Calculated properties

PBEsol run on ordered LiGa₀.₅Al₀.₅Se₀.₇₅S₁.₂₅ (P1, no. 1) finished: hole effective mass mh* harmonically averaged over directions = 0.636 m₀
r2SCAN+D3(BJ) run on Hf4Pd4BiSb3 (Fmm2) finished: enthalpy of formation = -0.47 eV/atom
r2SCAN+rVV10 run on C₂F₆Zn (P2₁/c, no. 14), at 2 GPa finished: calculated direct band gap = 6.362 eV
PBEsol run on Ti₂MnAu₂CoAl₂ (P-4m2, no. 115) (remark: doubtful) finished: average DOS within approximately ±0.2 eV of the Fermi level = 0.519 states/eV per atom, maximum atom-resolved spin moment = 1.066 Bohr magnetons
SCAN+rVV10 run on HfTiGe (P4/nmm, no. 129) finished: calculated bandgap energy = 0.00 eV
r2SCAN run on CuAuAgIn (F-43m, no. 216) finished: calculated density = 11.83 g cm⁻³, ⟨dNN⟩ = 2.803 Å, unit-cell edge length a = 6.473 Å, Cu-site bond length averaged over the 8 nearest neighbours = 2.803 Å
r2SCAN+SOC run on USbBi (P4/nmm, no. 129) finished: average DOS within approximately ±0.2 eV of the Fermi level = 0.778 states/eV per atom, maximum atom-resolved spin moment = 2.040 Bohr magnetons, largest magnitude of the atomic orbital moment μL = 1.655 Bohr magnetons
r2SCAN run on SrBiFeNbO6 (R3) (remark: doubtful: the cell is unstable against strain in DFT) finished: elastic stiffness c11 = 155.5 GPa, elastic stiffness c12 = 143.6 GPa, elastic stiffness c13 = 48.75 GPa, elastic stiffness c33 = 139.2 GPa, elastic stiffness c44 = 11.68 GPa
LMBJ run on monoclinic hafnium oxide, +4.5% shear strain between [010] and [001] finished: conduction-band effective mass = 1.59 m₀
rigid-ion Morse (force field) run on CoGeO₃ (cobalt metagermanate) (R32, no. 155) finished: frequency of the lowest Γ-point optical mode (negative values denote imaginary frequencies) = 126.6 1/cm
TPSSh run on LaY₃Hf₄O₁₄ (R-3m, no. 166), -1.5% biaxial strain in the (0001) plane, other dimensions held finished: calculated bandgap energy = 4.58 eV
r2SCAN run on La₃Ni₂Ge₂ (Immm, no. 71) finished: average DOS within approximately ±0.2 eV of the Fermi level = 0.760 states/eV per atom
LDA run on Ge7Si (Cm), +2.25% uniaxial strain along [100] finished: strain-induced change in total energy = 4.789 meV atom⁻¹, uniaxial tensile stress (negative in compression) = 3.015 GPa
PBEsol run on ordered CuIn₀.₅Ga₀.₅Se₂ (I-4, no. 82) finished: atomic volume = 24.2 Å3/atom
LDA run on RbMg4PAs2 (P4/mmm) finished: elastic stiffness c33 = 47.30 GPa, elastic stiffness c44 = 8.98 GPa, Hill-averaged Poisson ratio = 0.253, longitudinal sound speed in the polycrystalline material = 4.296 km s⁻¹, transverse acoustic velocity vT in polycrystalline form = 2.470 km s⁻¹, Debye temperature derived from elastic moduli = 283.9 K
PET-OMat-S (machine-learned potential) run on Ta₄Ru₅ (I4/mmm, no. 139) finished: atomic volume = 15.9 Å3/atom
OFR2 run on VZnGa (P63/mmc) finished: average DOS within approximately ±0.2 eV of the Fermi level = 0.624 states/eV per atom, spin polarisation near the Fermi level = 31.15 %, maximum atom-resolved spin moment = 1.170 Bohr magnetons
PBEsol run on TaW₂Ti₄Cr₂ (C2/m, no. 12) finished: K0 = 185 GPa
r2SCAN run on ThSi2-type BaGe2 (I41/amd) finished: atomic volume = 28.2 Å3/atom [experiment: volume = 27.76 Å³/atom (diffraction)]
OFR2 run on W₆NiGa (Pm-3, no. 200), +3.6% biaxial strain in the (110) plane finished: average DOS within approximately ±0.2 eV of the Fermi level = 0.621 states/eV per atom
SCAN run on CH4N2Se (Pmc21) finished: calculated direct band gap = 3.336 eV
WC run on Ir₇Ga (Fm-3m, no. 225) (remark: doubtful) finished: average DOS within approximately ±0.2 eV of the Fermi level = 0.814 states/eV per atom
r2SCAN run on Pd₂₀AgAu₃ (I4/mmm, no. 139), +0.8% uniaxial strain along [110] finished: atomic volume = 15.3 Å3/atom
r2SCAN+D3(BJ) run on monoclinic benzene (C₆H₆), at 0.5 GPa (remark: doubtful) finished: hole effective mass mh* harmonically averaged over directions = 2.300 m₀